First-principles data

## TaTi2N3 in R32
PET-OMat-S (machine-learned potential) results
formation energy: -1.4 eV/atom

## ZrV5Sn2 in P-4m2
r2SCAN+SOC results
density of states within about 0.2 eV of the Fermi level: 1.016 states/eV per atom

## Zr3W2 in I4/mmm, on the lattice of Ta3W2
r2SCAN-L results
density of states within about 0.2 eV of the Fermi level: 1.444 states/eV per atom

## CoSbS4 in C2/m, on the lattice of CoAsS4
r2SCAN+rVV10 results
remark: without LO-TO splitting
highest zone-center phonon frequency: 411 cm-1

## RuMo5Al2 in P-4m2
SevenNet-0 (machine-learned potential) results
formation energy: -0.3 eV/atom

## MnGa2S4 in P-3m1
rVV10 results
remark: not the ground state
net magnetic moment: 0.7 μB/atom

## 3R-NbS2 in R3m, -1% biaxial strain in the (0001) plane
HSE06+D3(BJ) results
calculated band gap: 0.0 eV
experiment: unstrained NbS2 (2H, P63/mmc): band gap = 0 eV (a metal, no gap)

## VAu in Pmma
DFT (LDA) results
density of states within about 0.2 eV of the Fermi level: 1.056 states/eV per atom
mean Fermi velocity: 2.647 10⁵ m/s
shear modulus (Hill average): 52.63 GPa
Young's modulus (Hill average): 146.2 GPa
Poisson's ratio (Hill average): 0.389
longitudinal speed of sound in a polycrystal: 4.523 km/s

## GePb2Si2C4Sn in P1, +1% uniaxial strain along [001]
LAK results
calculated band gap: 0.9 eV

## CdPbGeO4 in Pmc2_1
MN15-L results
calculated band gap: 0.0 eV

## RbLi2Sb in Amm2
DFT (r2SCAN) results
mean electron effective mass: 0.25 m_e

## HfZr2S2Se4 in P3m1, at 3 GPa
rVV10 results
remark: without LO-TO splitting
highest zone-center phonon frequency: 316 cm-1

## Cs4AuCuAs2 in C2/m, +0.75% uniaxial strain along [100]
hybrid DFT (HSE06) results
calculated band gap: 1.6 eV

## Rb5NaS2Te in P4/mmm
HISS results
elastic constant C44: 2.19 GPa
highest zone-centre vibration of the computed cell: 326.9 cm⁻¹
Poisson's ratio (Hill average): 0.341
longitudinal speed of sound in a polycrystal: 2.851 km/s
transverse speed of sound in a polycrystal: 1.402 km/s
elastic Debye temperature: 127.7 K

## CsRb2TlCl4 in I4/mmm
PET-OMat-S+D3(BJ) (machine-learned potential) results
elastic constant C44: 3.82 GPa
highest zone-centre vibration of the computed cell: 146.2 cm⁻¹
Poisson's ratio (Hill average): 0.306
longitudinal speed of sound in a polycrystal: 2.682 km/s
transverse speed of sound in a polycrystal: 1.416 km/s
elastic Debye temperature: 141.8 K

## Zr4Al7B in P-6m2
hybrid DFT (HSE06) results
calculated band gap: 0.0 eV

## LaSb2B2N in I4/mmm
DFT (LDA) results
remark: doubtful: it includes the strain energy of another functional's geometry
formation energy: -0.2 eV/atom

## Rb2TlInO4 in P2/m, +2% biaxial strain in the (010) plane
hybrid DFT (HSE06) results
calculated smallest direct gap: 2.521 eV

## CaScPt2Ga2 in P-3m1, on the lattice of SrScPt2Ga2
DFT (PBEsol) results
phonon-limited resistivity at 300 K: 26 μΩ cm

## TiZnAl2 in I4/mmm
SevenNet-l3i5 (machine-learned potential) results
bulk modulus: 100 GPa

## MoO3 in P6_3
MS0 results
volume: 12 Å³/atom
experiment: MoO3 (Pnma): volume = 12.69 Å³/atom (diffraction)

## Mg2Mn2S3Te in Pm
hybrid DFT (HSE06) results
volume: 22 Å³/atom

## Al2PSb in Cm, on the lattice of Ga2PSb
GW (G0W0@HSE06) results
calculated smallest direct gap: 1.776 eV

## Mg3GeSe4 in I-42m
HISS results
calculated smallest direct gap: 2.718 eV

## In4Al3P6Sb in Cm
DFT (PBEsol) results
lowest optical phonon at the zone centre (negative if imaginary): 50.59 cm⁻¹

## LiTiCu4 in F-43m
hybrid DFT (HSE06) results
volume: 13 Å³/atom

## Ti2TaMo3 in P4mm
EAM (force field) results
lowest optical phonon at the zone centre (negative if imaginary): 94.64 cm⁻¹

## Ca2AlGa3Te8 in Pm
PBEsol+D3 results
calculated band gap: 0.5 eV

## In3GaSe4 in R3m, +1.6% uniaxial strain along [11-20]
r2SCAN+D3(BJ) results
volume: 28 Å³/atom

## ScAl5N6 in P3m1, -3% biaxial strain in the (0001) plane
hybrid DFT (HSE06) results
calculated smallest direct gap: 4.118 eV

## Mo2Al3 in Fdd2, on the lattice of Nb2Al3
MS2 results
density of states within about 0.2 eV of the Fermi level: 0.719 states/eV per atom

## MnPt7 in Fm-3m
MACE-MPA-0 (machine-learned potential) results
remark: not the ground state
bulk modulus: 244 GPa